First-principles data

- calcite-type manganous carbonate, +2% strain along [0001], no Poisson relaxation: mBJ largest spin moment on one atom 4.606 μB; vs measured: unstrained MnCO3 (calcite, R-3c): ordered moment 5 μB (for Mn)
- trimanganese dinitride in I4/mmm: HSE06 largest spin moment on one atom 3.394 μB; vs measured: ordered moment 3.4 μB (for Mn, 11 K, neutron powder diffraction)
- copper zinc oxide (Cu2ZnO4) in Fd-3m: LAK largest spin moment on one atom 0.983 μB
- Gd2S2Te in P-3m1, cell parameters taken from Ac2S2Te: PBEsol largest spin moment on one atom 6.761 μB